First-principles data

Ba2PoI2 (P-3m1, no. 164) by r²SCAN+rVV10 shifted to the HSE06 gap → E_onset (direct absorption, α = 1/μm) 3.48 eV, calculated excess of the optical onset over the energy gap 0.33 eV, E_onset (direct absorption, α = 10/μm) 3.60 eV, 589 nm absorption coefficient due to k-conserving transitions 0.00 per μm, ideal solar cell efficiency for a 0.5 μm thick absorber with direct absorption only 1.2 %
silver gold antimonide Ag6AuSb (P-1, no. 2) by r2SCAN → absorption cross section per particle volume (C_abs/V) for a small sphere immersed in water, 400 to 700 nm 17 μm²/μm³, absorption cross section per particle volume (C_abs/V) for a small sphere immersed in water, 700 to 1350 nm 4.0 μm²/μm³
In5GaSn intermetallic (Imma, no. 74) by r2SCAN → imaginary part of the dielectric constant due to interband transitions at 3 eV 5.3, imaginary part of the dielectric constant due to interband transitions at 5 eV 1.2
MgCuAgGa intermetallic (F-43m, no. 216) by r2SCAN → CIELAB lightness 82, CIELAB a* -4, CIELAB b* (+ yellow, − blue) -5, CIELAB chroma C* 6
cadmium zinc oxide CdZnO2 (P21, no. 4) by r²SCAN+SOC → valence-band spin splitting 6 meV, magnitude of the conduction-band spin splitting 0.00 meV, spin-splitting coefficient αCB 0.05 eV Å
strontium palladium aluminum germanide Sr2Pd3AlGe4 (P-4m2, no. 115) by r2SCAN → calculated band gap 0.00 eV
PdPt4Cu intermetallic (P4/mmm, no. 123) by r2SCAN (remark: metallic, and in good metals electrons carry most of the heat) → B/G 3.63, P-wave velocity VP 4.23 km/s, shear wave velocity 1.90 km/s, average acoustic velocity 2.14 km/s, Debye characteristic temperature 261 K, minimum lattice thermal conductivity 0.75 W/(m·K)
barium lanthanum nickel sulfide BaLaNiS3 (Cmcm, no. 63) by r²SCAN+rVV10 → minimum nickel–sulfur bond distance d_min 2.32 Å, minimum lanthanum–sulfur bond distance d_min 2.83 Å, minimum barium–sulfur bond distance d_min 3.18 Å
MgPdAuGa intermetallic (F-43m, no. 216) by r2SCAN → ⟨q_Bader⟩(Mg) 1.63 e, ⟨q_Bader⟩(Pd) -0.84 e, ⟨q_Bader⟩(Au) -1.22 e, ⟨q_Bader⟩(Ga) 0.43 e
francium aluminum telluride FrAlTe2 (C2/c, no. 15) by r²SCAN+rVV10 shifted to the HSE06 gap → E_onset (direct absorption, α = 1/μm) 3.20 eV, calculated excess of the optical onset over the energy gap 0.50 eV, E_onset (direct absorption, α = 10/μm) 3.82 eV, 589 nm absorption coefficient due to k-conserving transitions 0.00 per μm, ideal solar cell efficiency for a 0.5 μm thick absorber with direct absorption only 2.7 %
AgCuO2 (P2/m) by r²SCAN+U → average volume per atom 12.6 Å^3/atom [experiment: AgCuO2 (R-3m): volume 12.39 Å³/atom (diffraction)]
TcSO6F (P21/c, no. 14) by r²SCAN+rVV10 → F 2p orbital occupancy per atom 5.4, barycentre of the filled part of the F 2p band referenced to the valence band edge Ev -5.06 eV
strontium calcium sulfide SrCa4S5 (C2/m, no. 12) by r2SCAN → minimum calcium–sulfur bond distance d_min 2.82 Å, minimum strontium–sulfur bond distance d_min 2.94 Å
SrCaIr4 (F-43m) by r2SCAN → size of the spin moment per iridium atom with spin-orbit interaction included 0.13 μB, total spin moment M_spin with spin–orbit coupling (SOC) 0.48 μB per formula unit
CuPdO3 (P-1) by r²SCAN+U → mean Cu spin magnetic moment including the spin polarization it induces 1 μB
zirconium titanium nickel antimonide ZrTi2Ni4Sb4 (I-42m, no. 121) by r2SCAN → average electron effective mass 1.20 mₑ